Simulation summary

At the r²SCAN level, Be2ZnHgS4 [P-42m] (-0.5% biaxial strain in the (001) plane) shows a computed band gap of 2.29 eV. At the LDA level, caesium azide [No. 166] shows a bulk modulus of 22 GPa. As measured, CsN3 (I4/mcm) has a bulk modulus of 18 GPa (powder, 295 K, synchrotron XRD in a diamond anvil cell). According to r²SCAN, Mg5Se3Te2 [Imm2] has a computed band gap of 2.51 eV. At the TASK level, InGa2P3 [No. 44] shows a computed smallest direct gap of 2.445 eV. According to PBEsol, gamma-tellurium(IV) oxide (uniaxial strain ε = -2.4% along [100]) (remark: without LO-TO splitting) has a top optical phonon of 777 cm-1. In the lab, unstrained TeO2 (alpha-TeO2 tetragonal, P41212) shows a highest zone-centre phonon of 784 cm⁻¹ (single crystal, polarized Raman). At the HSE06 level, YIn2ScN4 [No. 6] (in the unit cell of YIn2GaN4) shows a computed smallest direct gap of 2.300 eV. At the TM level, Sc2InO [No. 166] shows a volume of 16.7 Å³/atom. According to r2SCAN+D3(BJ), TiPt2Se5Te [No. 8] (remark: without LO-TO splitting) has a top optical phonon of 306 cm-1.